{"formula": "(11-20) TiNbC surface", "sg": "#156", "case": "thickness t = 7.6 Å", "xc": "PBEsol", "work function [eV]": 3.34}
{"formula": "brownmillerite Sr2In2O5", "case": "P_O (site 3 of 3), 5% P-doped", "xc": "PBEsol+D3(BJ)", "net spin moment of the cell [μB]": 1, "largest spin moment on one atom [μB]": 0.461}
{"formula": "(10-10) TiTaN2 surface", "sg": "#164", "case": "thickness t = 10.2 Å", "xc": "PBE", "density of states within about 0.2 eV of the Fermi level [states/eV per atom]": 0.493}
{"formula": "MgAgAs-type LuNiSb", "xc": "r2SCAN", "calculated band gap [eV]": 0.31}
{"formula": "Zn9Te8Cl", "sg": "R3m", "case": "far pair", "xc": "PBEsol", "lattice constant a [Å]": 12.85, "lattice constant c [Å]": 20.96, "shortest distance between the two Cl atoms [Å]": 6.924}
{"formula": "YScN2", "sg": "#12", "xc": "PBEsol", "remark": "without LO-TO splitting", "top optical phonon [cm-1]": 610}
{"formula": "Na3VO4", "sg": "I-42m", "case": "(100) surface, 10.0 Å film", "xc": "PBE", "remark": "doubtful: it includes the strain energy of another functional's geometry", "surface energy [J/m2]": 0.74}
{"formula": "(010) Ge2Sb2Te5 surface", "sg": "#8", "case": "thickness t = 12.0 Å", "xc": "r2SCAN", "surface energy [J/m2]": 0.11}
{"formula": "MAX-phase Ti2GaC", "case": "neutral Ti_Ga, 32-atom supercell", "xc": "PBEsol", "density of states within about 0.4 eV of the Fermi level [states/eV per atom]": 0.501}
{"formula": "InAl2P3", "sg": "#44", "xc": "r2SCAN", "volume [Å³/atom]": 22.0}
{"formula": "Ti2SiO6", "sg": "#5", "xc": "PBE", "mean distance from Si to its 4 nearest neighbours [Å]": 1.636, "mean distance from Ti to its 4 nearest neighbours [Å]": 1.818}
{"formula": "AgCd", "sg": "Pm-3m", "xc": "PBEsol", "density of states within about 0.2 eV of the Fermi level [states/eV per atom]": 0.254, "mean Fermi velocity [10⁵ m/s]": 15.13}
{"formula": "In2AlGaP2As2", "sg": "#42", "case": "Fe_Al, sublattice concentration 1/4", "xc": "PBEsol", "substitution energy [eV]": 2.13}
{"formula": "A15 Mo3Si", "sg": "Pm-3n", "case": "Bi substituting for Si, 1 in 8", "xc": "PBE", "remark": "doubtful", "substitution energy [eV]": 3.63}
{"formula": "B20 NiSi", "xc": "vdW-DF-cx", "density of states within about 0.2 eV of the Fermi level [states/eV per atom]": 0.341}
{"formula": "hcp Os", "case": "Co_Os, sublattice concentration 1/36", "xc": "PBE", "substitution energy [eV]": 0.37}
{"formula": "(11-20) Li2SnN2 surface", "sg": "#164", "case": "thickness t = 4.9 Å", "xc": "r2SCAN", "surface energy [J/m2]": 1.67}
{"formula": "GdSb", "case": "(001) slab, roughly 9 Å in thickness, outermost Gd sites occupied by Lu", "xc": "PBEsol", "largest spin moment on one atom [μB]": 7.139}
{"formula": "zinc-blende AlAs", "sg": "F-43m", "case": "(110) surface, 6.0 Å film", "xc": "r2SCAN+D3(BJ)", "ionization energy [eV]": 5.61, "experiment": "AlAs (F-43m): ionisation energy 6 eV"}
{"formula": "SnGeSi", "sg": "#164", "case": "P_Si, sublattice concentration 1/8", "xc": "PBE", "density of states within about 0.4 eV of the Fermi level [states/eV per atom]": 0.136}
{"formula": "(010) Li2Ga surface", "sg": "#63", "case": "thickness t = 18.7 Å", "xc": "PBEsol", "density of states within about 0.2 eV of the Fermi level [states/eV per atom]": 0.354}
{"formula": "MgPbO2", "sg": "#129", "case": "neutral Mg_Pb, vs. pure elements, 32 atoms/cell", "xc": "r2SCAN", "remark": "doubtful: it includes the strain energy of another functional's geometry", "defect formation energy [eV]": -2.12}
{"formula": "(110) InN surface", "sg": "#216", "case": "thickness t = 3.6 Å", "xc": "PBE", "surface energy [J/m2]": 1.04}
{"formula": "PtNi3Si4", "sg": "P4mm", "case": "Co substituting for Ni (site 2 of 3), 8.33% Co", "xc": "PBE", "lattice constant a [Å]": 3.231, "lattice constant c [Å]": 9.600, "mean distance from the doped site to its 10 nearest neighbours [Å]": 2.517, "change in volume per atom [%]": -0.418}
{"formula": "2H-SnS2", "case": "free-standing 2D crystal, 2L", "xc": "HSE06", "calculated band gap [eV]": 2.33, "experiment": "SnS2 (P-3m1): band gap 2.27 eV (monolayer)"}
{"formula": "(100) CaZrAl2Pb2 surface", "sg": "#107", "case": "thickness t = 4.3 Å", "xc": "PET-MAD-S 1.6 (machine-learned potential)", "surface energy [J/m2]": 0.86}
{"formula": "Y2Sc3InN6", "sg": "C2/m", "xc": "TPSS", "calculated widest gap near the Fermi level [eV]": 0.609, "calculated gap between filled and empty levels [eV]": 0.609}
{"formula": "(11-20) Hf2TiCN2 surface", "sg": "#156", "case": "thickness t = 7.9 Å", "xc": "r2SCAN", "work function [eV]": 3.16}
{"formula": "In2Ga5AlN8", "sg": "#6", "case": "neutral V_N (site 8 of 8), vs. pure elements, 32 atoms/cell", "xc": "MACE-MPA-0 (machine-learned potential)", "defect formation energy [eV]": 3.56}
{"formula": "LiCl", "sg": "#166", "case": "S_Cl, 6.25% S doping, +1% biaxial strain in the (111) plane", "xc": "PBE+D4", "net spin moment of the cell [μB]": 1, "largest spin moment on one atom [μB]": 0.853}
{"formula": "cristobalite-like GeSe2", "sg": "I-42d", "case": "(110) surface, 6.1 Å film", "xc": "HSE06@PBE", "calculated smallest direct gap [eV]": 2.019, "experiment": "bulk GeSe2 (P21/c): band gap 2.74 eV (at an unstated temperature)"}
{"formula": "(11-20) wurtzite Si0.5Ge0.5 surface", "sg": "#186", "case": "H-passivated thin film, t = 7.9 Å", "xc": "r2SCAN", "distance between the film's outermost nuclei other than H [Å]": 5.801, "shortest distance between two atoms other than H [Å]": 2.382}